Calculated properties

PBE predicts that InAlO3 in R32 (-1.5% biaxial strain in the (11-20) plane) (remark: doubtful) has a harmonic average of the effective mass of holes over crystal directions of 1.299 m0.

r2SCAN gives LaLuSc2O6 in P-3m1 (+1% biaxial strain in the (0001) plane) a harmonic average of the effective mass of holes over crystal directions of 2.078 m0, an energy relative to the unstrained structure of 1.975 meV/atom and a mean in-plane stress σ∥ (positive = tensile) of 2.403 GPa.

PBE predicts that Cu2O in Pn-3m (remark: without LO-TO splitting) has a highest optical phonon frequency at Γ of 611 cm^-1. Experiment gives Cu2O (Pn-3m) a highest zone-centre phonon of 605 cm⁻¹ (cuprite, single crystal, infrared reflectance with Kramers-Kronig transformation).

MEAM (force field) gives Co3Al4 in C2/m (remark: doubtful: it relaxed to a cell whose proportions differ from the given one's by over 8%; without LO-TO splitting) a highest optical phonon frequency at Γ of 414 cm^-1.

WC gives Pt3Au in Pm-3m a mean atomic volume of 15.7 Å3/atom.

LAK gives NbTi3Si4 in Pm a density of electronic states g(E) within roughly 0.2 eV on either side of the Fermi level of 0.440 states/eV per atom.

PBE predicts that EuMnO2 in R-3m (+2% biaxial strain in the (0001) plane, other dimensions held) (remark: not the ground state; doubtful) has a density of electronic states g(E) within roughly 0.2 eV on either side of the Fermi level of 0.983 states/eV per atom and a spin polarisation near the Fermi level of 62.56 %.

LDA predicts that rock-salt SiC in Fm-3m has a density of electronic states g(E) within roughly 0.2 eV on either side of the Fermi level of 0.152 states/eV per atom and a ⟨vF⟩ of 4.836 10⁵ m/s.

PBE predicts that ordered Cd0.5Hg0.5Se0.5Te0.5 in R3m (remark: without LO-TO splitting) has a highest optical phonon frequency at Γ of 148 cm^-1.

PBE+D3(BJ) gives SnTeClI in Cm a formation energy of -0.47 eV per atom.

HSE06+D3(BJ) predicts that Al2NP in P3m1 has a calculated E_gap of 0.23 eV.

TPSS gives ordered Ba0.5Sr0.5RuO3 in Imm2 a magnetic moment per atom of 0.40 μ_B/atom.